Calculated properties

## L21 TaFe₂Al
MACE-MPA-0 (machine-learned potential) results
shear modulus (Hill average): 123.3 GPa
Young's modulus (Hill average): 318.1 GPa
elastic constant C11: 398.4 GPa
elastic constant C12: 179.7 GPa
elastic constant C44: 133.6 GPa
Poisson's ratio (Hill average): 0.290

## NaLaRu₂O₆ in Imm2
r²SCAN results
magnetic moment: 0.40 μB per atom

## monoclinic indium germanate
PBE0@PBE results
calculated band gap: 4.19 eV
experiment: band gap = 4.43 eV

## HgIn in R3̄m, on the lattice of TlIn
GGA-PBE results
mean distance to the nearest neighbour: 3.454 Å
mean distance from the Hg site to its 12 nearest neighbours: 3.456 Å

## InAl₃O₆ in Cm, +1.6% biaxial strain in the (010) plane
r²SCAN results
volume: 10.8 Å³ per atom

## AlGa₂N₃ in Cc
revPBE+D3(BJ) results
remark: doubtful: it includes the strain energy of another functional's geometry
formation energy: -0.87 eV per atom

## RhCo in P6̄m2
r²SCAN results
remark: doubtful: it includes the strain energy of another functional's geometry
formation energy: 0.04 eV per atom

## hcp tin in P6₃/mmc
GGA-PBE results
volume: 27.7 Å³ per atom
experiment: Sn (I41/amd): volume = 27.06 Å³/atom (298 K, diffraction)